DFT results

With r²SCAN, we obtain for trigonal ZnMg2As2 [P3m1] a V/N of 20.0 A^3/atom. Calculations on orthorhombic TiNa3CsO4 [Cmcm] with r²SCAN yield a V/N of 16.2 A^3/atom. With r²SCAN+rVV10, we obtain for trigonal Zn2EuAs2 [P-3m1] a V/N of 21.3 A^3/atom. Calculations on ZrPd [P4/nmm] with PBEsol yield a V/N of 18.1 A^3/atom. In the lab, RhTe (P63/mmc) shows a volume of 19.51 Å³/atom (diffraction). With r²SCAN, we obtain for RhTe [R-3m] a V/N of 22.4 A^3/atom. Calculations on cubic HfLu3N4 [Pm-3m] with PBE yield a V/N of 12.9 A^3/atom. With r²SCAN, we obtain for orthorhombic Rh5Ac2B4 [Fmmm] a V/N of 14.8 A^3/atom. Calculations on trigonal PtRhSb2 [P-3m1] with BEEF-vdW yield a V/N of 20.9 A^3/atom. Calculations on tetragonal Nb4Ba2O7 [I4/mmm] with r²SCAN+rVV10 yield a V/N of 14.4 A^3/atom. In the lab, GaLaO3 (Pnma) shows a volume of 11.78 Å³/atom (diffraction). Calculations on orthorhombic GaLaO3 [Imma] with r²SCAN yield a V/N of 11.8 A^3/atom. Calculations on hexagonal BiLaLi [P6_3/mmc] with r²SCAN+rVV10 yield a V/N of 27.0 A^3/atom. Calculations on trigonal ZrNaRbF6 [P3m1] with PBEsol yield a V/N of 16.5 A^3/atom.